First-principles data

crystal & symmetry & system & method & remark & result & measured \\
\hline
Ag & Fm-3m & (001) surface, 8.1 Å film & DFT-PBEsol & - & work function 4.36 eV & work function 4.64 eV (fcc, single crystal, (001) face) \\
Mo$_3$W & Immm & (010)-oriented surface, film thickness 4.4 Å & DFT-PBEsol & - & density of states within about 0.2 eV of the Fermi level 1.084 states/eV per atom & - \\
AuIn$_2$ & Fm$\bar{3}$m & silver incorporated on the gold sublattice, Ag doping level: 12.5% & DFT-PBE & - & density of states within about 0.4 eV of the Fermi level 0.352 states/eV per atom & - \\
GeIn$_2$O$_7$Si & Cm & hydrogen incorporated on the oxygen sublattice (site 3 of 5), on 1 of 21 sublattice sites & SevenNet-0 (machine-learned potential) & - & substitution energy 3.55 eV & - \\
KPb2 & Fd-3m & neutral Pb interstitial, 24-atom cell, K-rich & DFT-PBEsol & doubtful & formation energy 1.86 eV & - \\
Fe4SiGeO8 & F-43m & - & DFT (LDA) & - & net magnetic moment 1.14 μB/atom & - \\
Co$_2$HfSi$_2$ & I4/mmm & (100)-oriented surface, film thickness 7.5 Å & DFT-PBE & - & surface energy 2.56 J/m2 & - \\
BeCd$_3$S$_2$Se$_2$ & Cmm2 & - & DFT-PBE & - & calculated widest gap near the Fermi level 1.301 eV; calculated gap between filled and empty levels 1.301 eV & - \\
Ti3AlC2 & P63/mmc & V substituting for Ti (3-fold site), 1 in 24 & DFT-r2SCAN & - & lattice constant a 3.064 Å; lattice constant c 18.57 Å; mean distance from the doped site to its 3 nearest neighbours 1.999 Å; change in volume per atom -0.678 % & - \\
MoTe$_4$W & Pmmn & two-dimensional (2D) nanosheet, 2 monolayers & DFT-HSE06 & - & electron affinity 3.62 eV & - \\
CdZn5S6 & P3m1 & As substituting for S (site 1 of 6), 1 in 18 & DFT-PBEsol & doubtful & substitution energy 2.38 eV & - \\
Sb$_4$Se$_3$Te$_3$ & - & chlorine incorporated on the tellurium sublattice (site 3 of 3) in a sheet, on 1 of 6 sublattice sites & TPSS & doubtful: it includes the strain energy of another functional's geometry & substitution energy -0.12 eV & - \\
TlAlPAs & P3m1 & (11-20) surface, 4.1 Å film & PBE0@PBE & - & calculated smallest direct gap 3.311 eV & - \\
Cd3Zn2S3Se2 & R3m & - & SCAN & doubtful: it includes the strain energy of another functional's geometry & formation energy -0.78 eV/atom & - \\
InTaS2Se2 & Pm & - & PBE+D3(BJ) & - & lattice constant a 5.808 Å; lattice constant b 3.613 Å; lattice constant c 6.670 Å; density 6.147 g/cm³; mean distance to the nearest neighbour 2.524 Å; β of the conventional cell 92.22 ° & - \\
2H-NbS2 & P63/mmc & neutral Nb vacancy, 24-atom cell, Nb-rich & rev-vdW-DF2 & - & formation energy 5.68 eV & - \\
Ba2SrZrTi2O9 & P-3m1 & - & rigid-ion Morse (force field) & - & volume 13.2 Å³/atom & - \\
ZrMoTe8 & P422 & (100) surface, 6.5 Å film & DFT-PBEsol & - & density of states within about 0.2 eV of the Fermi level 0.774 states/eV per atom & - \\
fluorite-type PtSn$_2$ & - & neutral platinum monovacancy, calculated in a cell of 24 atoms & DFT-PBEsol & doubtful & density of states within about 0.4 eV of the Fermi level 0.391 states/eV per atom & - \\
CoFe$_3$ & Cmmm & (010)-oriented surface, film thickness 8.1 Å & DFT-PBE & - & net magnetic moment 2.41 μB/atom & - \\
AuIn$_4$ & Ccce & (110)-oriented surface, film thickness 11.3 Å & DFT-PBEsol & - & surface energy 0.62 J/m2 & - \\
Al$_2$AsGaSb$_2$ & P3m1 & (11$\bar{2}$0)-oriented surface, film thickness 6.4 Å & HSE06@PBE & - & electron affinity 4.57 eV & - \\
Ge$_2$Ni$_3$PtSi$_2$ & Pm & neutral silicon antisite on the nickel site (site 1 of 3), 32-atom simulation cell, with respect to the elemental phases & DFT-PBE & - & formation energy 2.50 eV & - \\
Al3PAs2 & Cc & neutral As vacancy (site 1 of 2), 36-atom cell & HSEsol & doubtful & net spin moment of the cell 0.000 μB; largest spin moment on one atom 0.000 μB & - \\
AgGaOSe & R3m & - & PBE+D3(BJ) & - & volume 16.9 Å³/atom & - \\
Hf$_3$N$_6$Ti$_2$Zr & C2/m & (100)-oriented surface, film thickness 14.1 Å & DFT-PBEsol & - & density of states within about 0.2 eV of the Fermi level 0.400 states/eV per atom & - \\
FeB-type SiZr & - & - & DFT-PBE & - & lattice constant a 7.018 Å; lattice constant b 3.804 Å; lattice constant c 5.322 Å; density 5.577 g/cm³; mean distance to the nearest neighbour 2.610 Å; shortest distance between two atoms 2.477 Å & a = 6.993, b = 3.784, c = 5.3 Å (powder, Debye-Scherrer XRD, on the paper's own axes), density 5.6 g/cm³ \\
Bi$_2$Te$_3$ & R$\bar{3}$m & two-dimensional (2D) nanosheet, 1 monolayer & r²SCAN+D3(BJ) & - & calculated smallest direct gap 1.502 eV & bulk Bi2Te3 (R-3m): smallest direct gap 0.18 eV \\
InSbTe$_3$ & - & two-dimensional (2D) nanosheet & PET-OMAD-S (machine-learned potential) & - & mean in-plane Young's modulus of the sheet 40.72 N/m & - \\
Ti4V4Mn4FeCo3 & I4mm & - & DFT-PBEsol & - & net magnetic moment 0.10 μB/atom & - \\
SSeSn & P3m1 & two-dimensional (2D) nanosheet, 1 monolayer & PBE+D3(BJ) & doubtful & ionization energy 5.97 eV & - \\
BiIn & P4/nmm & (100)-oriented surface, film thickness 7.4 Å & SevenNet-l3i5 (machine-learned potential) & - & surface energy 0.34 J/m2 & - \\